DFT results

compound; symmetry; case; method; remark; result; experiment
TaMoN; No. 129; -; PBE; -; "lattice constant a 3.095 Å; lattice constant c 7.835 Å; density 12.87 g/cm³; mean distance to the nearest neighbour 2.192 Å; shortest distance between two atoms 2.183 Å"; a = 3.081, c = 7.8 Å (Z phase, filled θ-CuTi type)
hexagonal zinc sulfide; -; (10-10)-oriented surface, 9.8 Å thick layer; PBE; doubtful: it includes the strain energy of another functional's geometry; surface energy 0.38 J/m2; -
rock-salt titanium carbide; -; (001)-oriented surface, 12.9 Å thick layer; r2SCAN; -; surface energy 1.79 J/m2; TiC (Fm-3m): mean surface energy 1.19 J/m² (polycrystal)
LiLa2TaO6; No. 14; (010)-oriented surface, 11.5 Å thick layer; vdW-DF-cx; doubtful: it includes the strain energy of another functional's geometry; surface energy 1.43 J/m2; -
anatase-type zirconia; No. 141; (001)-oriented surface, 8.1 Å thick layer; PBEsol; -; theoretical band gap 3.21 eV; bulk ZrO2 (P21/c): band gap 5.5 eV
CSi3; No. 156; (11-20)-oriented surface, 6.7 Å thick layer; LDA; -; electron affinity 4.61 eV; -
ordered NaCl0.8Br0.2; No. 166; neutral vacancy on the Cl sublattice (site 1 of 2), 30 atoms per supercell; HSE06; -; "theoretical widest gap near the Fermi level 3.486 eV; theoretical gap between filled and empty levels 0.678 eV; net spin moment of the cell 0.999 μB; largest spin moment on one atom 0.019 μB"; -
WMo; P4/mmm; neutral Mo-on-W antisite, under +0.75% of biaxial strain in the (001) plane, 32-atom cell; PBE; -; density of states within about 0.4 eV of the Fermi level 0.556 states/eV per atom; -
ordered CdSe0.5Te0.5; No. 156; (11-20)-oriented surface, 6.8 Å thick layer; PET-OMat-S (machine-learned potential); -; surface energy 0.19 J/m2; -
cubic dititanium carbide; -; (001)-oriented surface, 6.5 Å thick layer; PBE; -; "mean distance to the nearest neighbour 2.081 Å; distance between the film's outermost nuclei 4.441 Å; shortest distance between two atoms 2.063 Å"; -
In8Al4P10SbAs; No. 8; -; PBE+D3; -; "hole mass (harmonic mean over directions) 0.183 m_e; energy of mixing from In4Al2P5As and In4Al2P5Sb in the Pm structure 0.951 meV/atom"; -
ordered Sn0.1Si0.9; No. 8; neutral vacancy on the Si sublattice (site 8 of 9), 30 atoms per supercell; mBJ; doubtful: the moment doesn't fit the electron count, so bands are partly filled on this k-mesh; "net spin moment of the cell 0.666 μB; largest spin moment on one atom 0.181 μB"; -